We ran rev-vdW-DF2 on SnMgO2 (#25) and found that its ΔEf is -1.94 eV per atom. In the lab, LaH2 (Fm-3m) shows a volume of 15.00 Å³/atom (diffraction). When fluorite-type lanthanum dihydride (#225) is calculated with rev-vdW-DF2, the average volume per atom is 15.0 Å^3/atom. We ran HSE06@PBE on SrPb2Cl6 (#139) (constrained to the Pb2CaCl6 lattice) and found that its calculated band gap is 3.95 eV. When In4PAsSb2 (R3m) is calculated with GGA-PBE, the unit-cell parameter a is 4.493 Å, the lattice constant c is 44.16 Å, the mass per unit volume is 5.217 g/cc, the mean nearest-neighbor separation is 2.695 Å, the minimum first-shell coordination distance d_min of P is 2.584 Å and the longest P–neighbour distance in the first coordination sphere is 2.697 Å. Measurements on unstrained SnCdLi2S4 (orthorhombic, Pmn21) find a band gap of 3.26 eV. We ran r²SCAN on wurtz-stannite SnCdLi2S4 (biaxially strained by +3.6% in the (001) plane, cell otherwise fixed) and found that its calculated minimum direct band gap is 2.205 eV. When NiFeB (#46) (biaxially strained by +3.6% in the (001) plane, cell otherwise fixed) is calculated with GGA-PBEsol, the density of states N(E) averaged over approximately EF ± 0.2 eV is 0.773 states/eV per atom, the electron spin polarization in an energy window around EF is -39.23 %, the highest spin magnetic moment among all atomic sites is 2.063 μ_B and the average in-plane stress (σxx + σyy)/2 (tensile > 0) is 17.09 GPa. When cinnabar-type HgSe (P3121) (+4.5% biaxial strain in the (10-10) plane, other dimensions held) is calculated with GGA-PBEsol, the mean nearest-neighbor separation is 2.528 Å, the minimum first-shell coordination distance d_min of Hg is 2.526 Å and the longest Hg–neighbour distance in the first coordination sphere is 2.532 Å. When Mg2GeSiO6 (Cc) (+2.4% uniaxial strain along [010]) is calculated with TPSS, the calculated minimum direct band gap is 3.976 eV. We ran GGA-PBEsol on HfZrTa2O8 (Pm) and found that its density of states N(E) averaged over approximately EF ± 0.4 eV is 0.390 states/eV per atom. When ordered WGe0.6Si1.4 (#42) ([100] axis strained uniaxially by -1%) is calculated with GGA-PBE, the longest Ge–neighbour distance in the first coordination sphere is 2.720 Å and the average Poisson strain is 0.145 %. When SnPbSc2O6 (#123) is calculated with MACE-MPA-0 (machine-learned potential), the lowest optical phonon frequency at Γ (imaginary shown as negative) is -286.0 cm⁻¹. In the lab, unstrained Fe3PO7 (R3m) shows a volume of 11.54 Å³/atom (diffraction). When grattarolaite (Fe3PO7) (-2.25% equibiaxial strain in (0001)) is calculated with GGA-PBEsol (remark: not the ground state), the average volume per atom is 11.5 Å^3/atom. Experimentally, unstrained Sb2Te3 (rhombohedral, R-3m) has a highest zone-centre phonon of 165 cm⁻¹ (Raman spectroscopy). When antimony telluride (Sb2Te3) (#166) (-1.5% equibiaxial strain in (0001)) is calculated with PBE+D3(BJ) (remark: without LO-TO splitting), the highest Γ-point phonon frequency is 171 cm⁻¹. We ran GGA-PBEsol on AlGa2InP4 (#6) (+0.5% equibiaxial strain in (010)) and found that its calculated band gap is 0.93 eV. When NiPdPtMn (#47) is calculated with PET-OMat-S (machine-learned potential), the Hill-averaged shear modulus GH is 73.77 GPa, the isotropic Young's modulus in the Voigt–Reuss–Hill (VRH) scheme is 191.0 GPa, the VRH Poisson's ratio is 0.294, the longitudinal wave speed cL in a polycrystal is 4.515 km/s, the transverse wave speed cT in a polycrystalline solid is 2.437 km/s and the Debye temperature (elastic) is 337.1 K. When Cu7InO4 (#12) (biaxially strained by +2.25% in the (001) plane, cell otherwise fixed) is calculated with PBE+U, the calculated band gap is 0.92 eV. When Mn2SrAs2 (trigonal, corrugated honeycomb Mn layers, P-3m1) is measured, a = 4.29, c = 7.24 Å (single crystal, 5 K, single-crystal neutron diffraction). When Mn2SrAs2 (#164) (+1% equibiaxial strain in (0001)) is calculated with GGA-PBEsol (remark: not the ground state), the unit-cell parameter a is 4.001 Å, the lattice constant c is 7.209 Å, the mass per unit volume is 5.770 g/cc, the mean nearest-neighbor separation is 2.515 Å, the minimum first-shell coordination distance d_min of Mn is 2.373 Å and the longest Mn–neighbour distance in the first coordination sphere is 2.429 Å. We ran SCAN on GaAl2 (I4/mmm) (+1.6% uniaxial strain along [100]) (remark: doubtful: the k-mesh, or the interpolation on it, may be too coarse) and found that its density of states N(E) averaged over approximately EF ± 0.2 eV is 0.341 states/eV per atom and its mean Fermi velocity ⟨vF⟩ is 13.65 10⁵ m/s. When Ga2In2SSe3 (#156) (+1.2% equibiaxial strain in (0001)) is calculated with PBE+D3(BJ), the harmonic average of the effective mass of holes over crystal directions is 0.324 mₑ, the E_strained − E_unstrained is 1.916 meV atom⁻¹ and the average in-plane stress (σxx + σyy)/2 (tensile > 0) is 1.036 GPa. We ran GGA-PBEsol on ordered InSb0.5As0.5 (#156) and found that its average volume per atom is 31.1 Å^3/atom. We ran HSE06@PBE on Ga2In2P3As (#25) and found that its calculated band gap is 1.33 eV. When MgCd2S3 (I-4m2) is calculated with GGA-PBE, the average volume per atom is 25.0 Å^3/atom. We ran GGA-PBE on CdHf2 (#139) and found that its lowest optical phonon frequency at Γ (imaginary shown as negative) is 83.60 cm⁻¹. We ran GGA-PBE on SiSn (F-43m) and found that its structural energy difference relative to the Cm form is 20.25 meV atom⁻¹. We ran GGA-PBEsol on Pt6CuAl (P4/mmm) and found that its mass per unit volume is 18.22 g/cc, its mean nearest-neighbor separation is 2.727 Å, its unit-cell parameter a is 3.860 Å, its lattice constant c is 7.711 Å and its Pt-site bond length averaged over the 12 nearest neighbours is 2.728 Å. We ran r²SCAN on SnGeSi4N8 (#6) and found that its calculated band gap is 3.27 eV. When InBNP (#38) is calculated with r²SCAN, the calculated band gap is 0.00 eV. When SrMgSe2 (R-3m) is calculated with PBEsol+D3, the ΔEf is -1.75 eV per atom. We ran LDA on NbTaK2O6 (#160) (-1.5% equibiaxial strain in (0001)) (remark: doubtful) and found that its harmonic average of the effective mass of holes over crystal directions is 1.402 mₑ. We ran PET-MAD-S 1.6 (machine-learned potential) on TiZrHf2O8 (#6) (-1.6% equibiaxial strain in (001)) and found that its E_strained − E_unstrained is 4.620 meV atom⁻¹ and its average in-plane stress (σxx + σyy)/2 (tensile > 0) is -4.243 GPa. We ran GGA-PBEsol on arsenic pentoxide (As2O5) (#43) (-2.4% equibiaxial strain in (100)) and found that its E_strained − E_unstrained is 3.206 meV atom⁻¹ and its average in-plane stress (σxx + σyy)/2 (tensile > 0) is -1.161 GPa. We ran LDA on PbCsFBr2 (#123) (remark: doubtful; without LO-TO splitting) and found that its highest Γ-point phonon frequency is 210 cm⁻¹.